Ag3Al, (11-20) film, about 9 Å thick, with Zn for the outermost Ag by r2SCAN -> computed bandgap 0.0 eV
Ge5Si in P21/m, (100) surface, 13.8 Å film, hydrogen-capped by PBEsol -> valence band maximum below the vacuum level 4.4 eV
ordered Hg₀.₃₇₅Zn₀.₆₂₅S₀.₅Te₀.₅ in Pm, chlorine atom occupying a tellurium lattice site (site 4 of 4), 1 in 8 by r2SCAN+SOC -> substitutional energy 0.1 eV
YAuGe in Cmc2₁ by PET-OMAD-S (machine-learned potential) -> average volume per atom 20 Å3/atom; vs experimental value: YAuGe (P63mc): volume 20.52 Å³/atom (diffraction)